First-principles data

Ba2SnTe3 (space group P-3m1), neutral Ba vacancy defect (Vac_Ba), calculated in a cell of 24 atoms
functional: N12-SX
remark: doubtful: the cell, or its vacuum, may be too small for this result
calculated widest gap in the density of states around E_F: 0.760 eV
calculated energy gap between occupied and unoccupied states: 0.623 eV

Mg3ZnO4 (space group C2/c), substitutional Cu impurity at the Zn site (Cu_Zn), substituted fraction x = 1/4
functional: DFT (r2SCAN)
calculated widest gap in the density of states around E_F: 2.184 eV
calculated energy gap between occupied and unoccupied states: 0.505 eV

La4YLuO9 (space group Cm), neutral native O interstitial (O_i), calculated in a cell of 30 atoms
functional: DFT (r2SCAN)
calculated widest gap in the density of states around E_F: 3.915 eV
calculated energy gap between occupied and unoccupied states: 3.915 eV

AlN, substitutional Pt impurity at the Al site (Pt_Al), substituted fraction x = 1/36
functional: r2SCAN+rVV10
calculated widest gap in the density of states around E_F: 2.048 eV
calculated energy gap between occupied and unoccupied states: 0.936 eV
experiment: undoped AlN (2H, P63mc): band gap 6.2 eV (300 K)

Cs2AgF5 (space group P4/mmm), neutral Ag vacancy defect (Vac_Ag), calculated in a cell of 32 atoms
functional: HISS
remark: doubtful: the moment doesn't fit the electron count, so bands are partly filled on this k-mesh
calculated widest gap in the density of states around E_F: 0.858 eV
calculated energy gap between occupied and unoccupied states: 0.000 eV
net spin magnetic moment per cell: 2 μ_B
max. atomic spin moment m_s: 0.428 μ_B

LiScRhSb (space group F-43m)
functional: MS0
calculated widest gap in the density of states around E_F: 0.911 eV
calculated energy gap between occupied and unoccupied states: 0.911 eV

Y2Sc3InN6 (space group Pmm2), neutral Sc-on-Y antisite (Sc_Y) (site 2 of 2), calculated in a cell of 24 atoms
functional: r2SCANh
calculated widest gap in the density of states around E_F: 1.512 eV
calculated energy gap between occupied and unoccupied states: 1.512 eV

CdAs2 (space group I4_122), substitutional Pt impurity at the As site (Pt_As), substituted fraction x = 1/16
functional: r2SCAN+D3(BJ)-ATM
calculated widest gap in the density of states around E_F: 0.391 eV
calculated energy gap between occupied and unoccupied states: 0.000 eV
experiment: undoped CdAs2 (I4122): band gap 1.0 eV (298 K)

MnSb2S4 (space group P-1), substitutional Cl impurity at the S site (Cl_S) (site 2 of 4), substituted fraction x = 1/16
functional: rVV10
remark: not the ground state; doubtful: the moment doesn't fit the electron count, so bands are partly filled on this k-mesh
calculated widest gap in the density of states around E_F: 0.248 eV
calculated energy gap between occupied and unoccupied states: 0.000 eV
experiment: undoped MnSb2S4 (phase not stated): band gap 1.0 eV (600 to 750 K, thermal gap, electrical conductivity)

tetragonal PbTiO3, substitutional Ag impurity at the Ti site (Ag_Ti), substituted fraction x = 1/8
functional: DFT (PBEsol)
remark: doubtful: the moment doesn't fit the electron count, so bands are partly filled on this k-mesh
calculated widest gap in the density of states around E_F: 1.503 eV
calculated energy gap between occupied and unoccupied states: 0.000 eV

InGa4As5 (space group Cm), substitutional Se impurity at the As site (Se_As) (site 4 of 5), substituted fraction x = 1/15
functional: hybrid DFT (HSE06)
calculated widest gap in the density of states around E_F: 0.849 eV
calculated energy gap between occupied and unoccupied states: 0.000 eV
experiment: Ga0.8In0.2As (alloy, F-43m): band gap 1.13 eV (film, 300 K, direct; epitaxial single crystal on (100) GaAs, n = 1e17-1e18 cm-3, electroreflectance)

Ga2O3 (space group R3m), neutral O vacancy defect (Vac_O) (site 2 of 3), calculated in a cell of 35 atoms
functional: GW (G0W0 from r2SCAN)
calculated widest gap in the density of states around E_F: 3.759 eV
calculated energy gap between occupied and unoccupied states: 3.759 eV
experiment: undoped Ga2O3 (β, C2/m): band gap 5.0 eV

delafossite LaCuO2, substitutional Cd impurity at the Cu site (Cd_Cu), 25% Cd doping
functional: HSE12
remark: doubtful: the cell may not be fully relaxed
calculated widest gap in the density of states around E_F: 2.062 eV
calculated energy gap between occupied and unoccupied states: 0.534 eV

ilmenite-type ZnSnO3 (space group R-3), Hf substituting for Zn, 1 in 8
functional: DFT (r2SCAN)
calculated widest gap in the density of states around E_F: 1.567 eV
calculated energy gap between occupied and unoccupied states: 1.009 eV
experiment: undoped ZnSnO3 (R-3): band gap 3.7 eV (powder, optical absorption)

Cd3STe2 (space group P3m1)
functional: hybrid DFT (HSE06)
calculated widest gap in the density of states around E_F: 0.959 eV
calculated energy gap between occupied and unoccupied states: 0.959 eV

SiSe2 (space group P2_1/c), substitutional Sb impurity at the Se site (Sb_Se) (site 2 of 4), substituted fraction x = 1/16
functional: optB86b-vdW
calculated widest gap in the density of states around E_F: 1.077 eV
calculated energy gap between occupied and unoccupied states: 0.317 eV
experiment: undoped SiSe2 (phase not stated): band gap 2.4 eV

Cu2HfSe2Te (space group P-1), substitutional I impurity at the Se site (I_Se) (next to 3 Cu and 1 Hf), substituted fraction x = 1/8
functional: rMS-RPBEl
calculated widest gap in the density of states around E_F: 0.224 eV
calculated energy gap between occupied and unoccupied states: 0.000 eV

In6AlSb7 (space group I-4m2), substitutional Ga impurity at the In site (Ga_In) (site 1 of 3), substituted fraction x = 1/12
functional: hybrid DFT (HSE06)
calculated widest gap in the density of states around E_F: 0.503 eV
calculated energy gap between occupied and unoccupied states: 0.503 eV

Ga7AlP8 (space group Pm)
functional: hybrid DFT (HSE06)
calculated widest gap in the density of states around E_F: 2.213 eV
calculated energy gap between occupied and unoccupied states: 2.213 eV

HfCrRuAl (space group F-43m)
functional: CAM-B3LYP
calculated widest gap in the density of states around E_F: 2.799 eV
calculated energy gap between occupied and unoccupied states: 2.799 eV
max. atomic spin moment m_s: 3.488 μ_B

MgCd6ZnSe8 (space group P-42m), substitutional Sb impurity at the Se site (Sb_Se) (next to 3 Cd and 1 Mg), substituted fraction x = 1/16
functional: hybrid DFT (HSE06)
remark: doubtful
calculated widest gap in the density of states around E_F: 0.574 eV
net spin magnetic moment per cell: 1 μ_B
max. atomic spin moment m_s: 0.347 μ_B

alpha-As2Te3 (space group C2/m)
functional: HSE06+D3(BJ)
calculated widest gap in the density of states around E_F: 0.762 eV
calculated energy gap between occupied and unoccupied states: 0.762 eV
experiment: band gap 1.0 eV (298 K)

Na2YInI6 (space group R3), neutral In-on-Na antisite (In_Na) (site 1 of 2), calculated in a cell of 30 atoms
functional: HSE03
calculated widest gap in the density of states around E_F: 2.711 eV
calculated energy gap between occupied and unoccupied states: 2.711 eV

MnHfF6 (space group Fm-3m)
functional: DFT (r2SCAN)
calculated widest gap in the density of states around E_F: 3.958 eV
calculated energy gap between occupied and unoccupied states: 3.958 eV

Mg3Cd4ZnO8 (space group Pmm2)
functional: hybrid DFT (HSE06)
calculated widest gap in the density of states around E_F: 2.011 eV
calculated energy gap between occupied and unoccupied states: 2.011 eV

SnGeSeTe (space group Pm)
functional: optB88-vdW
remark: doubtful: the k-points may have missed a band edge, or a crossing of bands
calculated widest gap in the density of states around E_F: 0.475 eV
calculated energy gap between occupied and unoccupied states: 0.475 eV

Cd2Zn3O5 (space group Imm2), substitutional La impurity at the Cd site (La_Cd), substituted fraction x = 1/6
functional: r2SCAN+D4
calculated widest gap in the density of states around E_F: 0.728 eV
calculated energy gap between occupied and unoccupied states: 0.000 eV
experiment: Cd0.4Zn0.6O (alloy, wurtzite, P63mc): optical gap 2.95 eV (direct, electrodeposited polycrystalline film, optical transmission)

Y3RuO6 (space group R-3), neutral Ru vacancy defect (Vac_Ru) (site 2 of 2), calculated in a cell of 40 atoms
functional: hybrid DFT (HSE06)
remark: doubtful
calculated widest gap in the density of states around E_F: 1.147 eV
calculated energy gap between occupied and unoccupied states: 0.550 eV
net spin magnetic moment per cell: 2 μ_B
max. atomic spin moment m_s: 1.146 μ_B

Mg3InAlN4 (space group Cc), neutral N vacancy defect (Vac_N) (next to 2 Al and 3 Mg), calculated in a cell of 36 atoms
functional: hybrid DFT (HSE06)
calculated widest gap in the density of states around E_F: 1.965 eV
calculated energy gap between occupied and unoccupied states: 0.000 eV

ZnTe, substitutional Hf impurity at the Zn site (Hf_Zn), 6.25% Hf doping
functional: hybrid DFT (HSE06)
calculated widest gap in the density of states around E_F: 1.643 eV
calculated energy gap between occupied and unoccupied states: 0.401 eV
net spin magnetic moment per cell: 2 μ_B
max. atomic spin moment m_s: 1.045 μ_B
experiment: undoped ZnTe (zinc blende, F-43m): band gap 2.25 eV

Sr2ScRuO6 (space group C2/m), neutral Sc-on-Sr antisite (Sc_Sr), calculated in a cell of 30 atoms
functional: DFT (r2SCAN)
remark: not the ground state; doubtful
calculated widest gap in the density of states around E_F: 1.037 eV

K3CaHP2O8 (space group C2/m), substitutional Si impurity at the P site (Si_P), substituted fraction x = 1/8
functional: DFT (r2SCAN)
calculated widest gap in the density of states around E_F: 5.575 eV
calculated energy gap between occupied and unoccupied states: 0.036 eV